First-principles data

When InP (indium phosphide) is calculated with optB88-vdW (remark: without LO-TO splitting), the highest optical phonon frequency at Γ is 286 cm^-1. When it is measured, the highest zone-centre phonon is 305 cm⁻¹ (zinc blende, single crystal, 300 K, Raman scattering).
When B2 AuZn (#221) is calculated with AM05, the computed bandgap is 0.0 eV. In experiments on AuZn (Pm-3m), the band gap is 0 eV (CsCl type, a metal, no gap).
When Hg2CuP (mercury copper phosphide) (#63) is calculated with PBEsol, the volumetric mass density is 10.89 g cm⁻³, the average distance from each atom to its closest neighbor is 2.487 Å, the a-axis length is 9.022 Å, the length of lattice vector b is 5.491 Å, the lattice constant c is 6.102 Å and the avg. NN distance at the Hg site (13 neighbors) is 3.153 Å.
We ran PBEsol on Ru4N3 (ruthenium nitride) (#139) (fixed Nb4N3 cell) and found that its average distance from each atom to its closest neighbor is 2.162 Å and its mean first-shell distance ⟨R⟩ for the Ru site is 2.203 Å.
We ran EAM (force field) on Pd and found that its elastic Debye temperature θD is 244.9 K. Measurements on Pd (Fm-3m) find a Debye temperature of 273 K.
We ran r²SCAN on ordered Sc0.25Al0.75N (#221) (P = 8 GPa) and found that its average volume per atom is 9 Å³ per atom.
When MgZn2O3 (magnesium zinc oxide) (#156) (-4.5% equibiaxial strain in (10-10)) is calculated with PBE, the effective mass of electrons is 0.23 mₑ.
When WAlB3 (tungsten aluminum boride) (#8) (fixed CrAlB3 cell) is calculated with PBE, the computed bandgap is 0.0 eV.
When Ti3NbC4 (titanium niobium carbide) (#215) (uniaxial strain ∥ [110]: +2%) is calculated with LDA, the density of states within about 0.2 eV of the Fermi energy is 0.411 states/eV per atom, the E(ε) − E(0) is 1.976 meV per atom and the uniaxial stress σ (positive in tension) is 2.458 GPa.
When NiFe intermetallic (#187) (+1.5% shear, axes [1-100] and [0001]) is calculated with PBEsol, the density of states within about 0.2 eV of the Fermi energy is 0.923 states/eV per atom, the average Fermi velocity is 3.201 10⁵ m/s, the spin polarization near the Fermi level is -40.86 %, the largest single-site spin moment (m_max) is 2.366 Bohr magnetons, the E(ε) − E(0) is 0.585 meV per atom and the σ_shear is 1.165 GPa. In the lab, unstrained NiFe (alloy, Fm-3m) shows an ordered moment of 2.6 μB (for Fe, neutron diffuse scattering).
We ran PBEsol on a two-dimensional crystal of ReMoTe4 (rhenium molybdenum telluride) and found that its average distance from each atom to its closest neighbor is 2.680 Å, its out-of-plane distance between the outermost atoms is 4.029 Å, its a-axis length is 3.356 Å, its length of lattice vector b is 6.177 Å and its avg. NN distance at the Re site (6 neighbors) is 2.695 Å.
We ran PBEsol on Fe6CoPd5 intermetallic (#123) and found that its magnetic moment is 1.7 μB/atom.